TaWMo, (010) film, about 14 Å thick (on the ordered crystal's own axes)
functional: GGA-PBE
density of electronic states g(E) within roughly 0.2 eV on either side of the Fermi level: 0.654 states/eV per atom

antiperovskite Sr3PbO in Pm-3m
functional: MACE-MPA-0 (machine-learned potential)
volume: 28.0 Å³ per atom
experiment: volume 27.32 Å³/atom (diffraction)

MoWS2Se2 in #187, iron atom occupying a molybdenum lattice site, 25% Fe substitution
functional: DFT-LDA
total magnetic moment per cell: 2.008 μ_B
maximum spin magnetic moment on a single atom: 1.758 μ_B

WSeS in P-6m2, As substituting for S (site 1 of 2), 1 in 12
functional: PBE+D3(BJ)
calculated width of the largest electronic gap close to E_F: 0.320 eV
calculated energy gap between occupied and unoccupied states: 0.000 eV
experiment: WSeS (P3m1): optical gap 1.9 eV (film, 1 layer, 0 K, photoluminescence)

In2BrCl, isolated sheet
functional: WC
remark: doubtful: it includes the strain energy of another functional's geometry
mixing energy relative to isostructural InCl and InBr sheets: 7.865 meV atom⁻¹

mercury zinc selenide HgZnSe2 in #160, indium atom occupying a mercury lattice site, -1% biaxial strain in the (0001) plane (cubic {111}), 1 in 7 substituted
functional: PW91
remark: doubtful
substitution energy: -0.06 eV

SnSi3Ge4 in Cm
functional: r²SCAN
volume: 23.1 Å³ per atom

FeNiP4 in P2/m, (110) surface, 7.5 Å film
functional: DFT-LDA
remark: doubtful
density of electronic states g(E) within roughly 0.2 eV on either side of the Fermi level: 0.401 states/eV per atom

tin germanide SnGe in #187
functional: PET-OMAD-S (machine-learned potential)
volume: 28.5 Å³ per atom

W2Ta2CN3(11-20) slab in #156, film thickness 7.3 Å
functional: MACE-MPA-0 (machine-learned potential)
γ_surf: 2.19 J m-2

tin oxide SnO2 in #154
functional: GGA-PBEsol
volume: 16.5 Å³ per atom
experiment: SnO2 (P42/mnm): volume 11.91 Å³/atom (diffraction)

Fe2TeSe(11-20) slab in #166, film thickness 5.5 Å
functional: RPBE
remark: doubtful: it includes the strain energy of another functional's geometry
γ_surf: 0.50 J m-2